rev-vdW-DF2 predicts that BaCI in P2$_{1}$/c has an average volume per atom of 36.0 A^3/atom.
r2SCAN+rVV10 predicts that HfF4 in C2/m has an average volume per atom of 12.4 A^3/atom. In experiments on HfF4 (C2/c), the volume is 11.89 Å³/atom (diffraction).